{"formula": "GaAl3Sb4", "sg": "P-43m, No. 215", "xc": "DFT (PBEsol)", "volume [Å³/atom]": 29.2}
{"formula": "In2SbAs", "sg": "P-4m2, No. 115", "xc": "DFT (PBE)", "volume [Å³/atom]": 32.7}
{"formula": "NiPdSi2", "sg": "Pmn21, No. 31", "xc": "DFT (PBE)", "volume [Å³/atom]": 13.7}
{"formula": "zinc-blende gallium(III) phosphide", "xc": "GFN1-xTB (tight binding)", "volume [Å³/atom]": 22.6, "measured": "volume = 20.24 Å³/atom (diffraction)"}
{"formula": "VTaO4", "sg": "Cmmm", "xc": "MACE-MPA-0 (machine-learned potential)", "volume [Å³/atom]": 11.6}
{"formula": "LaLu3O4Cl4", "sg": "I4mm", "xc": "SevenNet-l3i5 (machine-learned potential)", "remark": "doubtful: it relaxed to a cell whose proportions differ from the given one's by over 8%", "volume [Å³/atom]": 17.5}
{"formula": "Cu5PtNi2Co4", "sg": "Pmm2, No. 25", "xc": "PET-OMat-S (machine-learned potential)", "volume [Å³/atom]": 11.7}
{"formula": "SnGeSi4", "sg": "P3m1, No. 156", "xc": "PET-OMat-S (machine-learned potential)", "volume [Å³/atom]": 23.3}
{"formula": "BiSbSTe2", "sg": "Pm, No. 6", "xc": "DFT (PBEsol)", "volume [Å³/atom]": 30.5}
{"formula": "15R-zinc(II) sulfide", "xc": "MACE-MPA-0+D3(BJ) (machine-learned potential)", "volume [Å³/atom]": 19.5, "measured": "volume = 19.85 Å³/atom (15-layer polytype, diffraction)"}
{"formula": "columbite titania", "xc": "PET-MAD-S 1.6+D3(BJ) (machine-learned potential)", "volume [Å³/atom]": 10.1, "measured": "TiO2 (P42/mnm): volume = 10.41 Å³/atom (diffraction)"}
{"formula": "InBiSe3", "sg": "R3m, No. 160", "xc": "PBE+D3(BJ)", "volume [Å³/atom]": 26.6}
{"formula": "W2RbO6", "sg": "Fd-3m, No. 227", "xc": "DFT (PBE)", "volume [Å³/atom]": 15.7}
{"formula": "Mn2CaPAs", "sg": "P3m1, No. 156", "xc": "MACE-MPA-0 (machine-learned potential)", "volume [Å³/atom]": 18.0}
{"formula": "reidite (zirconium orthosilicate)", "sg": "I41/a, No. 88", "xc": "PET-OMAD-S+D3(BJ) (machine-learned potential)", "volume [Å³/atom]": 9.6, "measured": "volume = 9.81 Å³/atom (diffraction)"}
{"formula": "gallium monosulfide (GaS)", "sg": "R-3m, No. 166", "xc": "PBE+D3(BJ)", "volume [Å³/atom]": 21.8, "measured": "GaS (P63/mmc): volume = 21.57 Å³/atom (diffraction)"}
{"formula": "Hf2SnGeO8", "sg": "Immm", "xc": "DFT (PBE)", "volume [Å³/atom]": 12.0}
{"formula": "ZrFe6Si5Ge", "sg": "P-6m2", "xc": "MACE-MPA-0 (machine-learned potential)", "remark": "not the ground state", "volume [Å³/atom]": 12.5}
{"formula": "TlLuAsCl", "sg": "R3m, No. 160", "xc": "PBE+D3(BJ)", "volume [Å³/atom]": 28.0}
{"formula": "HfWN2", "sg": "P-6m2", "xc": "PET-OMAD-S (machine-learned potential)", "volume [Å³/atom]": 10.8}
{"formula": "Al2Ga2In2Sb5As", "sg": "Pm, No. 6", "xc": "PET-OMat-S+D3(BJ) (machine-learned potential)", "volume [Å³/atom]": 29.8}
{"formula": "NbLi3TeS3", "sg": "R3m, No. 160", "xc": "DFT (PBE)", "volume [Å³/atom]": 30.2}
{"formula": "MgZnTe2", "sg": "Pmn21", "xc": "PW91", "volume [Å³/atom]": 32.5}
{"formula": "ZnCdTe2", "sg": "P3m1, No. 156", "xc": "DFT (PBE)", "volume [Å³/atom]": 32.9}
{"formula": "Sb4Se5S", "sg": "Pmn21, No. 31", "xc": "SevenNet-0+D3(BJ) (machine-learned potential)", "volume [Å³/atom]": 25.7}
{"formula": "TlSbTe2", "sg": "R-3m", "xc": "SevenNet-l3i5 (machine-learned potential)", "volume [Å³/atom]": 34.8, "measured": "volume = 32.93 Å³/atom (diffraction)"}
{"formula": "Ge3C", "sg": "P-4m2, No. 115", "xc": "DFT (PBEsol)", "volume [Å³/atom]": 16.8}
{"formula": "GaIn5AsP2Sb3", "sg": "Pm, No. 6", "xc": "DFT (PBEsol)", "volume [Å³/atom]": 29.3}
{"formula": "CdZn2Mg9O12", "sg": "C2/m, No. 12", "xc": "DFT (PBE)", "volume [Å³/atom]": 10.1}
{"formula": "Ti2Zr2HfN5", "sg": "I4/mmm, No. 139", "xc": "DFT (PBE)", "volume [Å³/atom]": 11.2}
{"formula": "Y4As2S3", "sg": "P-6m2", "xc": "optB88-vdW", "volume [Å³/atom]": 25.6}
{"formula": "HfTa2Mo2WC6", "sg": "Pm", "xc": "DFT (PBEsol)", "volume [Å³/atom]": 10.8}